DFT results

When ZrSi (Pnma) is measured, a = 6.993, b = 3.784, c = 5.3 Å (powder, Debye-Scherrer XRD, on the paper's own axes). We ran r2SCAN+D4 on FeB-type ZrSi and found that its lattice constant a is 6.989 Å, its lattice constant b is 3.786 Å and its lattice constant c is 5.306 Å.

We ran r2SCANh on LiTi2O4 spinel (remark: the same as without the splitting, since it is a metal in r²SCANh) and found that its highest phonon at Γ with LO-TO splitting is 649 cm⁻¹.

Experimentally, LaMg (Pm-3m) has a = 3.963 Å (CsCl type). When B2 LaMg (space group Pm-3m) is calculated with rVV10, the lattice constant a is 3.963 Å.

Measurements on SnS2 (P-3m1) find a formation enthalpy of -167 kJ/mol, or -0.577 eV/atom (298 K). When 2H-SnS2 (space group P-3m1) is calculated with PET-OMATPES (a learned potential that was trained on r2SCAN), at its own relaxed structure and not DFT's, the formation energy is -0.48 eV per atom.

In the lab, BaFe2Se3 (Pnma) shows a = 12, b = 5.471, c = 9.216 Å (300 K, diffraction, on the paper's own axes). We ran rVV10 on BaFe2Se3 (space group Pnma) and found that its lattice constant a is 11.840 Å, its lattice constant b is 5.396 Å and its lattice constant c is 9.218 Å.

When CdSb (space group Pbca) is calculated with rev-vdW-DF2, the bulk modulus is 42 GPa.

Experiment gives LuIr2 (Fd-3m) a volume of 17.18 Å³/atom (diffraction). We ran PET-MAD (a learned potential that was trained on r2SCAN), at its own relaxed structure and not DFT's on LuIr2 (space group Fd-3m) and found that its volume is 17.2 Å³ per atom.

Experimentally, CuS (P63/mmc) has a volume of 16.96 Å³/atom (295 K, diffraction). When hexagonal CuS is calculated with PET-MAD (a learned potential that was trained on r2SCAN), at its own relaxed structure and not DFT's, the volume is 16.8 Å³ per atom.

When YB6 (space group Pm-3m) is calculated with revTPSS, the elastic constant C33 is 473 GPa, the elastic constant C44 is 35.8 GPa and the elastic constant C66 is 35.8 GPa.

Experimentally, LiBr (Fm-3m) has a zone-centre TO phonon of 170.9 cm⁻¹ (300 K). When rock-salt LiBr (space group Fm-3m) is calculated with r2SCAN+D3, the TO phonon at Γ is 178 cm⁻¹.

We ran r2SCAN0 on layered LiVO2 (space group R-3m) and found that its Debye temperature is 723 K.

When NaAlGe (space group P4/nmm) is calculated with BEEF-vdW, the formation energy is -0.18 eV per atom.

Experimentally, HgIn2Se4 (I-4) has a = 5.764, c = 11.8 Å (defect chalcopyrite, 298 K). When defect chalcopyrite HgIn2Se4 is calculated with r2SCAN0, the lattice constant a is 5.920 Å and the lattice constant c is 11.611 Å.

We ran HSE06 on A15 V3Sn (space group Pm-3n) (remark: in its own antiferromagnetic order) and found that its net magnetic moment is 0.00 μB per atom.

In the lab, V5O9 (P-1) shows a band gap of 0.2 eV. We ran HSEsol on Magnéli phase V5O9 and found that its calculated band gap is 1.24 eV.

In experiments on CoNb2O6 (Pbcn), the volume is 11.32 Å³/atom (diffraction). We ran HSE06 on CoNb2O6 (space group Pbcn) and found that its volume is 11.3 Å³ per atom.

We ran HSE06 on L21 Ni2MnGa and found that its volume is 12.6 Å³ per atom.

Experimentally, Bi2Te3 (R-3m) has a band gap of 0.15 eV (rhombohedral tetradymite, spectroscopy). When rhombohedral Bi2Te3 (space group R-3m) is calculated with PBE0, the calculated band gap is 1.68 eV.

When BaCuB2O5 (space group C2) is calculated with PBE (remark: of the electrons alone, at long wavelengths), the refractive index is 1.99 and the birefringence is 0.537.

Experiment gives Sr2Si5N8 (Pmn21) an optical gap of 4.4 eV (approximate, reflection spectrum). We ran HSE06 on Sr2Si5N8 (space group Pmn21) and found that its calculated least direct gap is 4.54 eV.

We ran RPBE on alpha-Sb2Te3 (remark: it relaxed far from the starting structure; the highest of several in any direction) and found that its LO phonon at Γ is 156 cm⁻¹.

When spinel NiCr2O4 (space group Fd-3m) is calculated with PBE+U, the isotropic shear modulus is 58.6 GPa, the isotropic Young's modulus is 158 GPa and the isotropic Poisson's ratio is 0.346.

When LiCa3OsO6 (space group R-3c) is calculated with BEEF-vdW, the formation energy is -2.33 eV per atom.

When Cs2TeI6 (space group Fm-3m) is calculated with B3LYP, the calculated least direct gap is 2.73 eV.